cubic TiSrO3 (space group Pm-3m), +1.6% biaxial strain parallel to (001) by DFT (LDA) (remark: without LO-TO splitting) → ω_max(Γ) 562 cm-1; vs observed: unstrained TiSrO3 (cubic perovskite, Pm-3m): highest zone-centre phonon = 546.1 cm⁻¹ (single crystal, 300 K, FTIR reflectivity)
SnGe3 (space group P3m1), uniaxial strain ∥ [0001]: -2.4% by DFT-PBEsol → cell parameter a 4.189 angstrom, c lattice constant 13.34 angstrom, ρ_calc 5.516 g cm⁻³, mean NN distance 2.506 angstrom, shortest Ge–X distance (X in the first shell) 2.436 angstrom, maximum distance from Ge to its first-shell neighbors 2.626 angstrom
GaMnLi2O4 (space group C2) by DFT-r2SCAN → magnetic moment per atom 0.17 μ_B/atom
NaSbO2 (space group P4mm), +1% biaxial strain parallel to (110) by HSE06@PBE → calculated VBM–CBM gap 1.59 eV
Ni3Pt3FeMn (space group P-4m2) by DFT-PBE → cell parameter a 3.748 angstrom, c lattice constant 7.556 angstrom, ρ_calc 13.64 g cm⁻³, mean NN distance 2.602 angstrom
Ta2O5 (space group I4/mmm) by DFT-PBEsol (remark: doubtful) → calculated VBM–CBM gap 1.59 eV; vs observed: Ta2O5 (phase not stated): band gap = 4.2 eV (300 K)
Pt2MoSi3 (space group Pmc21), -1% biaxial strain parallel to (001) by PET-OMAD-S (machine-learned potential) → volume per atom 14.4 Å³/atom; vs observed: unstrained Pt2MoSi3 (Pmc21): volume = 14.57 Å³/atom (293 K, diffraction)
Cr2AlB2 (space group Cmmm), +1% biaxial strain in the (100) plane by DFT-PBE → average DOS within approximately ±0.2 eV of the Fermi level 0.491 states/eV per atom
1T-SnSe2 (space group P-3m1) by vdW-DF → lowest ω_opt(Γ) (< 0 if imaginary) 114.0 cm-1
ScInN2 (space group Cm) by DFT-r2SCAN → low-frequency dielectric constant 12.2
GaBi (space group Pm-3m) by DFT-PBE → volume per atom 25.8 Å³/atom
CaSr3Se4 (space group Cmmm), -0.8% biaxial strain parallel to (001) by DFT-PBE → volume per atom 29.8 Å³/atom
B1 RbI by DFT-PBEsol → low-frequency dielectric constant 5.3; vs observed: static permittivity = 4.94
MoWSe4 (space group P-6m2), -1.6% biaxial strain parallel to (0001) by DFT (LDA) → volume per atom 18.9 Å³/atom
KAsO2 (space group Pbcm), -1% biaxial strain parallel to (100) by DFT-PBE → calculated lowest direct band-gap energy E_dir 3.733 eV
Sc2AlN3 (space group P3m1), on the lattice of Ga2AlN3 by DFT-PBEsol → mean NN distance 1.899 angstrom, avg. NN distance at the Sc site (4 neighbors) 1.966 angstrom
Zn3CuNi2 (space group P4/mmm), (110)-plane biaxial strain: +2%, cell clamped out of plane by AM05 → calculated VBM–CBM gap 0.00 eV
GeSiP2Cl2 (space group Pmm2) by PBE+D3(BJ) → volume per atom 23.7 Å³/atom
Zr3HfO8 (space group Amm2), -1% biaxial strain parallel to (001) by DFT-PBE → volume per atom 11.3 Å³/atom
Mg2Pb (space group Fm-3m), +1.5% biaxial strain in the (001) plane by PET-OMat-S (machine-learned potential) (remark: without LO-TO splitting) → ω_max(Γ) 197 cm-1
Sn3CdS2Se2 (space group R-3m), +1% biaxial strain parallel to (0001) by DFT (LDA) → volume per atom 23.4 Å³/atom
TiZrGe2 (space group Pmmn) by PET-OMat-S (machine-learned potential) (remark: without LO-TO splitting) → ω_max(Γ) 287 cm-1
Si4C3Ge (space group P63mc), -4.5% uniaxial strain along [0001], other dimensions held by DFT-PBEsol → mean NN distance 1.931 angstrom, shortest Si–X distance (X in the first shell) 1.872 angstrom, maximum distance from Si to its first-shell neighbors 1.993 angstrom
Ge7Se6Te (space group C2/m), under 3 GPa pressure by DFT-r2SCAN (remark: doubtful) → shortest Se–X distance (X in the first shell) 2.736 angstrom, maximum distance from Se to its first-shell neighbors 2.832 angstrom